Computed values

HSE06 gives In2ScAlO6 (C2/m) a volume of 11.0 Å³/atom.
GGA-PBEsol gives CrPt$_{2}$In (P4/mmm) (+1.2% (001) biaxial strain) a volume of 16.0 Å³/atom.
GGA-PBEsol predicts that Cs$_{2}$Cu$_{2}$ZrTe$_{4}$ (P2) (C222-ordered, unlike-pair fraction 100%) (remark: doubtful: it relaxed to a cell whose proportions differ from the given one's by over 8%) has a volume of 32.3 Å³/atom.
GGA-PBEsol predicts that Ir$_{2}$SnPb$_{7}$ (Cm) has a volume of 25.6 Å³/atom.
PET-OMAD-S (machine-learned potential) predicts that scandium(III) selenide (Fddd) has a volume of 23.2 Å³/atom.
SevenNet-l3i5 (machine-learned potential) gives SrCrO$_{2}$ (P4/mmm) a volume of 14.4 Å³/atom.
MACE-MPA-0 (machine-learned potential) gives Cu$_{2}$Nb$_{2}$O$_{7}$ (C2/m) a volume of 14.0 Å³/atom.
r2SCAN+D3(BJ) predicts that SbS$_{2}$ (C2/m) (input structure in space group C2/m) has a volume of 23.8 Å³/atom.
HSE03 predicts that ScPd$_{5}$Al$_{4}$ (P4/mmm) has a volume of 14.9 Å³/atom.
GAM gives Zr$_{2}$Zn$_{3}$Al$_{3}$ (Pmmm) (+1.5% (100) biaxial strain) a volume of 17.1 Å³/atom.
Stillinger-Weber (force field) gives ordered Hg$_{0.4}$Zn$_{0.6}$Te (I-4m2) (+1.5% (001) biaxial strain) a volume of 30.8 Å³/atom.
MACE-MPA-0 (machine-learned potential) gives BeAs$_{2}$ (C2/c) (-1.6% (001) biaxial strain) a volume of 19.2 Å³/atom.
GGA-PBEsol predicts that copper(II) molybdate (P4/nbm) has a volume of 10.3 Å³/atom. In the lab, CuMoO4 (P-1) shows a volume of 11.13 Å³/atom (diffraction).
GGA-PBEsol predicts that CdSiN$_{2}$ (I-42d) (+2.4% (001) biaxial strain) has a volume of 11.9 Å³/atom.
optPBE-vdW gives C$_{4}$H$_{8}$I$_{4}$Sn (P-42$_{1}$c) (P = 3 GPa) a volume of 16.5 Å³/atom. Measurements on C4H8I4Sn (P-421c) at ambient pressure find a volume of 19.25 Å³/atom (298 K, diffraction).
SG4 predicts that GaAl4N2As3 (I-4m2) has a volume of 17.0 Å³/atom.
r²SCAN predicts that nickel trifluoride (Pm-3m) has a volume of 12.7 Å³/atom.
HSE06+D3 gives carbon dioxide-III (Cmce) (remark: doubtful: two programs disagree under rVV10) a volume of 15.2 Å³/atom. Experimentally, CO2 (Pa-3) has a volume of 14.82 Å³/atom (150 K, diffraction).
r²SCAN gives Nb$_{2}$Co$_{2}$In (P4/mbm) a volume of 15.2 Å³/atom.
r2SCAN+D3(BJ) predicts that BiSb$_{3}$S$_{2}$Se$_{2}$Te$_{2}$ (Pm) has a volume of 29.1 Å³/atom.
GFN1-xTB (tight binding) gives Ge$_{3}$Si$_{2}$C (Cm) (-2% (001) biaxial strain) a volume of 18.4 Å³/atom.
r2SCAN+SOC gives pyrite-type germania a volume of 8.6 Å³/atom. Experimentally, GeO2 (P42/mnm) has a volume of 9.22 Å³/atom (diffraction).
r²SCAN predicts that InRuGa (Cmcm) (remark: doubtful) has a volume of 16.4 Å³/atom.
r²SCAN predicts that HfNiGe (P2$_{1}$/m) has a volume of 15.0 Å³/atom.